Crystal & Symmetry & Case & Method & Remark & Result & experimental value \\
\hline
orthorhombic SiS2 & Ibam & -2.25% uniaxial strain along [010] & r2SCAN+D3(BJ) & - & calculated lowest direct bandgap 3.455 eV & - \\
MgZrNi4 & F-43m & - & hybrid DFT (HSE06) & - & Poisson's ratio (Voigt–Reuss–Hill average) 0.311; longitudinal sound velocity v$_l$ (polycrystalline) 5.871 km s⁻¹; speed of sound (shear waves, polycrystal) 3.076 km s⁻¹; Debye temperature from elastic constants 434.6 K & - \\
B1 aluminum nitride & - & P = 10 GPa & HSE06+BSE & - & real part of the complex refractive index at 589 nm with excitonic effects 2.340 & AlN (P63mc) at ambient pressure: refractive index 2.11 (at 1550 nm, 300 K) \\
BaMgZrSe4 & P4/nbm & +1.6% biaxial strain in the (001) plane & DFT (r2SCAN) & - & lattice strain Δd/d$_0$ of the (001) planes -0.505 % & - \\
V$_2$TiSiC$_4$ & No. 156 & - & WC & - & calculated bandgap 0.00 eV & - \\
Pb$_3$ZnSe$_2$Te$_2$ & No. 160 & - & PET-MAD-S 1.6 (machine-learned potential) & - & ΔH$_f$ -0.52 eV per atom & - \\
ordered Cd$_{0.875}$Hg$_{0.125}$Se & No. 156 & - & PET-MAD-S 1.6 (machine-learned potential) & - & B$_0$ 48 GPa & - \\
ordered MnS$_{0.2}$Se$_{0.6}$Te$_{0.2}$ & No. 160 & - & DFT (r2SCAN) & not the ground state & density 4.225 g/cm3; mean nearest-neighbour distance 2.546 Å; cell parameter a 4.203 Å; unit-cell parameter c 51.74 Å; average distance from the Mn site to its 4 nearest neighbors 2.582 Å & - \\
MgScPtAu & No. 216 & - & DFT-PBEsol & without LO-TO splitting & highest-frequency Γ mode without LO–TO splitting 273 cm⁻¹ & - \\
Sc5InN6 & P-3m1 & - & hybrid DFT (HSE06) & - & calculated bandgap 1.35 eV & - \\
Hg$_7$S$_3$Te$_4$ & No. 44 & - & Stillinger-Weber (force field) & - & B$_0$ 51 GPa & - \\
H2SeCl & P1 & - & r2SCAN+D3(BJ) & - & V/N 19.5 Å^3/atom & - \\
FePt (iron platinum) & No. 129 & - & PET-OMat-S (machine-learned potential) & without LO-TO splitting & highest-frequency Γ mode without LO–TO splitting 252 cm⁻¹ & - \\
Mo$_2$Ru & No. 139 & lattice parameters set to Ta$_2$Ru values & hybrid DFT (HSE06) & - & electronic DOS in a window of about ±0.2 eV centered on the Fermi energy 0.902 states/eV per atom; average v$_F$ 4.969 10⁵ m/s & - \\
Al$_2$NP & No. 156 & ε$_{biax}$ = +1.6% in the (11$\bar{2}$0) plane & HSEsol & - & V/N 15.0 Å^3/atom & - \\
LaInO3 & P63/mmc & - & SevenNet-0 (machine-learned potential) & - & V/N 16.1 Å^3/atom & LaInO3 (Pnma): volume 13.97 Å³/atom (295 K, diffraction) \\
KHO & No. 4 & - & SevenNet-0 (machine-learned potential) & - & V/N 14.3 Å^3/atom & KHO (P21/c): volume 14.04 Å³/atom (diffraction) \\
TiIn$_6$ & No. 225 & lattice parameters set to ZrIn$_6$ values & DFT (r2SCAN) & - & electronic DOS in a window of about ±0.2 eV centered on the Fermi energy 0.653 states/eV per atom; spin polarization near the Fermi level 19.95 % & - \\
PdNiSi$_4$ & No. 166 & - & hybrid DFT (HSE06) & - & V/N 14.4 Å^3/atom & - \\
delafossite PdCoO$_2$ & - & - & DFT (r2SCAN) & - & ab-plane electron-phonon resistivity at 300 K 3.230 micro-ohm cm; c-axis resistivity due to electron-phonon scattering at 300 K 956.1 micro-ohm cm; total EPC strength λ 0.061; electron mean free path at 300 K 49.31 nm & resistivity 3.05 μΩ cm (in the basal plane, 295 K, ion-beam-patterned bars), resistivity 1070 μΩ cm (single crystal, along c, 300 K) \\
As4Se3Te3 & Cm & - & PET-OMAD-S+D3(BJ) (machine-learned potential) & without LO-TO splitting & highest-frequency Γ mode without LO–TO splitting 220 cm⁻¹ & - \\
CaMgLaAg & P4mm & - & BEEF-vdW & - & V/N 29.5 Å^3/atom & - \\
ordered Sn$_{0.25}$Si$_{0.25}$Ge$_{0.5}$ & No. 160 & - & hybrid DFT (HSE06) & doubtful & calculated lowest direct bandgap 0.237 eV & - \\
LaSeF (lanthanum fluoride selenide) & No. 186 & - & hybrid DFT (HSE06) & - & calculated lowest direct bandgap 3.823 eV & LaSeF (P4/nmm): band gap 2.3 eV (powder, diffuse reflectance) \\
CdAs$_2$ (cadmium diarsenide) & No. 98 & -2.4% strain along [110], no Poisson relaxation & PET-OMat-S (machine-learned potential) & - & total energy per atom referenced to zero strain 2.798 meV/atom; uniaxial stress (+ tensile, − compressive) -1.429 GPa & - \\
CdO (cadmium oxide) & No. 225 & (110) in-plane biaxial strain of -2.25%, no out-of-plane cell relaxation & hybrid DFT (HSE06) & without LO-TO splitting & highest-frequency Γ mode without LO–TO splitting 310 cm⁻¹ & unstrained CdO (rocksalt, Fm-3m): highest zone-centre phonon 262 cm⁻¹ (infrared measurements) \\
Nb$_3$C$_2$ & No. 167 & lattice parameters set to Zr$_3$C$_2$ values & DFT-PBEsol & - & calculated bandgap 0.00 eV & - \\
Mg$_5$Cu$_3$ & No. 65 & - & hybrid DFT (HSE06) & - & electronic DOS in a window of about ±0.2 eV centered on the Fermi energy 0.271 states/eV per atom & - \\
MgPtCuGa & No. 216 & - & HSE12s & - & calculated bandgap 0.00 eV & - \\
T′-lanthanum cuprate & No. 139 & - & AM05 & - & electronic DOS in a window of about ±0.2 eV centered on the Fermi energy 0.157 states/eV per atom & - \\
Hf$_6$SeS$_5$ & No. 189 & - & PET-MAD-S 1.6 (machine-learned potential) & - & B$_0$ 156 GPa & - \\
Ge3C & R-3m & +0.8% biaxial strain in the (0001) plane & DFT (r2SCAN) & without LO-TO splitting & highest-frequency Γ mode without LO–TO splitting 648 cm⁻¹ & - \\